{"compound": "wurtzite lithium fluoride", "method": "GGA-PBEsol", "remark": "without LO-TO splitting", "highest optical phonon frequency at Γ [cm-1]": 530, "observed": "LiF (Fm-3m): highest zone-centre phonon = 305.2 cm⁻¹"}
{"compound": "ZnRh2Sr", "space_group": "R-3m", "method": "SevenNet-l3i5 (machine-learned potential)", "remark": "without LO-TO splitting", "highest optical phonon frequency at Γ [cm-1]": 266}